We ran DFT-PBE on trigonal RbLiSO in No. 156 (constrained to the KLiSO lattice) and found that its calculated minimum direct band gap is 0.750 eV.
We ran PET-MAD-S 1.6 (machine-learned potential) on rhombohedral Sc3In2N5 in No. 166 ((0001) biaxial strain, ε = +1.5%) and found that its ΔE vs. the undeformed cell is 7.137 meV/atom and its direction-averaged in-plane stress σip (positive for tension) is 6.347 GPa.
We ran DFT-PBEsol on Ta4C3Si in P63/mmc and found that its N(E) within ~0.4 eV of EF is 0.370 states/eV per atom.
We ran DFT-PBEsol on tetragonal strontium lanthanum gallate (SrLaGaO4) in No. 107 ((110) biaxial strain, ε = -1.5%) and found that its ΔE vs. the undeformed cell is 5.819 meV/atom and its direction-averaged in-plane stress σip (positive for tension) is -4.500 GPa.
We ran DFT-PBE on tetragonal ScLuAl2O6 in No. 121 and found that its volume per atom is 9.8 Å^3/atom.
When monoclinic Au6STeCl2 in No. 5 is calculated with DFT-PBE, the average distance from the Au site to the atoms in its nearest-neighbour shell is 2.796 angstrom.
When hexagonal SbVSe4 in No. 187 is calculated with optB88-vdW, the N(E) within ~0.2 eV of EF is 0.445 states/eV per atom, the spin polarization around the Fermi energy is -24.76 % and the largest atomic spin magnetic moment is 0.961 μ_B.
When trigonal SrMn2As2 in No. 164 is calculated with DFT-PBEsol, the largest atomic spin magnetic moment is 3.658 μ_B. In experiments on SrMn2As2 (P-3m1), the ordered moment is 3.6 μB (trigonal CaAl2Si2-type, for Mn, neutron diffraction).
When rhombohedral cadmium(II) chloride (CdCl2) in No. 166 ([1-100] axis strained uniaxially by +0.75%) is calculated with PBE+D3(BJ), the min. optical phonon freq. at Γ (imag. as negative) is 126.2 cm^-1.
We ran PBE+SOC on a nanosheet of platinum diselenide (PtSe2) (both in-plane lattice constants changed by +1.5%) and found that its calculated minimum direct band gap is 1.303 eV.
We ran DFT (LDA) on orthorhombic InAlO3 in No. 74 (under 9 GPa) and found that its volume per atom is 9.3 Å^3/atom.
When monoclinic GaPN2O in No. 8 ((001) biaxial strain, ε = -3%) is calculated with SevenNet-0 (machine-learned potential), the ΔE vs. the undeformed cell is 22.47 meV/atom and the direction-averaged in-plane stress σip (positive for tension) is -10.15 GPa.
When monoclinic Cu6SeTe5 in No. 8 is calculated with AM05, the volume per atom is 23.4 Å^3/atom.
When rhombohedral Nb2CSi in No. 166 is calculated with SCAN, the calculated E_gap is 0.00 eV.
We ran revPBE on orthorhombic cadmium germanium arsenide (CdGeAs2) in No. 38 (remark: doubtful: it includes the strain energy of another functional's geometry) and found that its energy relative to the I-42d ordering is 81.25 meV/atom.
When orthorhombic HfTiSi4 in No. 22 (uniaxial [001] strain of +2%, laterally clamped) is calculated with MACE-MPA-0 (machine-learned potential), the ΔE vs. the undeformed cell is 6.389 meV/atom and the σ (uniaxial, tension positive) is 6.548 GPa.
We ran DFT (LDA) on Ni in Fm-3m and found that its N(E) within ~0.2 eV of EF is 1.619 states/eV per atom, its avg. Fermi velocity vF is 2.942 10⁵ m/s, its spin polarization around the Fermi energy is -79.15 %, its modulus of rigidity (Hill average) is 115.3 GPa, its Hill-averaged Young's modulus is 301.5 GPa and its elastic tensor component C11 is 357.6 GPa. Measurements on Ni (Fm-3m) find a shear modulus of 76 GPa (fcc), a Young's modulus of 199.5 GPa (293 K, unmagnetised, soft) and a C11 of 248.1 GPa (fcc, 298 K).
When trigonal ZrSn3Se8 in No. 164 ([1-100] axis strained uniaxially by -1.5%) is calculated with PBE+D3(BJ), the ΔE vs. the undeformed cell is 1.430 meV/atom and the σ (uniaxial, tension positive) is -1.179 GPa.
We ran DFT-PBEsol on spinel Y2CaS4 (remark: doubtful) and found that its directional harmonic mean hole mass ⟨1/mh*⟩⁻¹ is 0.838 m_e.
We ran HSEsol on orthorhombic Sn2SiGeO8 in No. 47 and found that its calculated E_gap is 2.80 eV.
We ran DFT-PBEsol on trigonal Sr3ZrTiRuO9 in No. 156 and found that its volume per atom is 12.5 Å^3/atom.
When a nanosheet of VSeTe (both in-plane lattice constants changed by -1%) is calculated with DFT-PBEsol, the CBM depth below vacuum is 5.18 eV.
We ran PET-OMAD-S (machine-learned potential) on rhombohedral LiW6Se8 in No. 148 and found that its modulus of rigidity (Hill average) is 25.48 GPa, its Hill-averaged Young's modulus is 66.25 GPa, its elastic tensor component C11 is 78.72 GPa, its elastic tensor component C12 is 25.12 GPa, its elastic tensor component C13 is 47.21 GPa and its elastic tensor component C33 is 132.4 GPa.
We ran SevenNet-0 (machine-learned potential) on tetragonal PbTi2HfS6 in No. 123 (remark: doubtful: it relaxed to a cell whose proportions differ from the given one's by over 8%) and found that its volume per atom is 19.9 Å^3/atom.